Computed values

PET-OMat-S (machine-learned potential) gives TiO₂ (space group P3₂21) a mean atomic volume of 20.2 Å^3/atom. As measured, TiO2 (P42/mnm) has a volume of 10.40 Å³/atom (diffraction). DFT-PBE predicts that ordered W₀.₅Mo₀.₅N (space group P3̄m1) has a N(E) within ~0.4 eV of E_F of 0.464 states/eV per atom. DFT (r2SCAN) predicts that cubic BaFeO₃ (+1% (001) biaxial strain) has a net magnetization of 0.80 μB per atom. In experiments on unstrained BaFeO3 (cubic perovskite, Pm-3m), the saturation moment per atom is 0.7 μB (powder, in a saturating field, magnetisation). revPBE predicts that NbTa₂ (space group P3̄m1) has a N(E) within ~0.2 eV of E_F of 1.362 states/eV per atom and an average Fermi velocity of 3.731 10⁵ m/s. PBE+U gives Co4VGeO8 (space group P1) a net magnetization of 0.93 μB per atom. hybrid DFT (HSE06) gives MgTiO₃ (space group I4/mcm) a calculated band gap E_g of 3.68 eV. When MgTiO3 (R-3) is measured, the band gap is 3.7 eV (298 K). DFT-PBEsol gives Na₃AuO₃ (space group P4₂/mnm) a formation energy per atom of -1.13 eV per atom. MACE-MPA-0 (machine-learned potential) gives Bi₂YAlO₆ (space group P4/mmm) (remark: without LO-TO splitting) a highest phonon wavenumber at q = 0 (without LO–TO splitting) of 804 cm^-1. DFT-PBEsol gives In₂AlAs₂Sb (space group P3m1) (4 GPa) (remark: without LO-TO splitting) a highest phonon wavenumber at q = 0 (without LO–TO splitting) of 361 cm^-1. DFT (LDA) predicts that WMoSe3Te (space group P3m1) (-0.75% uniaxial strain along [11-20]) (remark: doubtful) has an average electron effective mass of 0.52 m_0. DFT (r2SCAN) predicts that Ru7B3 (space group P63mc) (+2% biaxial strain in the (10-10) plane, other dimensions held) has a N(E) within ~0.4 eV of E_F of 0.866 states/eV per atom, a strain energy of 18.68 meV per atom and a ⟨σ_∥⟩ (tension positive) of 12.58 GPa. revPBE gives ordered Zr₀.₅Ti₀.₅Se₂ (space group I4̄m2) (+4.5% (001) biaxial strain, out-of-plane dimension fixed) (remark: doubtful) a N(E) within ~0.2 eV of E_F of 0.150 states/eV per atom. DFT-PBEsol predicts that ordered MgS₀.₅Se₀.₅ (space group R3̄m) has an arithmetic mean of the Voigt and Reuss shear moduli of 48.82 GPa, an E_Hill of 119.1 GPa, an elastic stiffness constant C11 of 135.6 GPa, an elastic stiffness constant C12 of 38.52 GPa and an elastic stiffness constant C13 of 38.76 GPa. HSE06@PBE gives InGa₇Se₄S₄ (space group Cm) (-1% uniaxial strain parallel to [010]) a calculated band gap E_g of 1.93 eV. DFT (r2SCAN) predicts that K₂CuSb (space group Cmcm) has a distance from Sb to its farthest first-shell neighbor of 2.501 Å. MACE-MPA-0+D3(BJ) (machine-learned potential) gives Cd₄Hg₂SeS₅ (space group P3m1) a mean atomic volume of 26.2 Å^3/atom.